DFT results

Crystal	Space group	System	Theory	Remark	Result	experimental value
Na₂O	Fm-3m, cubic	at 15 GPa	GGA-PBEsol	doubtful	hole mass (harmonic mean over directions) 5.782 m_e	-
CsAu₃Te₂	P-3m1, trigonal	-	r2SCAN meta-GGA	-	hole mass (harmonic mean over directions) 0.943 m_e	-
rhombohedral GeTe	-	-0.8% biaxial strain in the (0001) plane	GGA-PBEsol	-	hole mass (harmonic mean over directions) 0.120 m_e; shear modulus (Hill average) 34.91 GPa; Young's modulus (Hill average) 83.37 GPa; elastic constant C11 110.1 GPa; elastic constant C12 20.57 GPa	GeTe (R3m): hole mass = 0.3 m_e (2e+20 carriers per cm³, density-of-states); unstrained GeTe (R3m): shear modulus = 20 GPa (resonant ultrasound spectroscopy at room temperature); unstrained GeTe (rhombohedral, R3m): Young's modulus = 58.5 GPa (ceramic, 300 K, derived from ultrasonic sound velocities)
SnSiO₄	I-4, tetragonal	-	r2SCAN meta-GGA	doubtful	hole mass (harmonic mean over directions) 4.613 m_e	-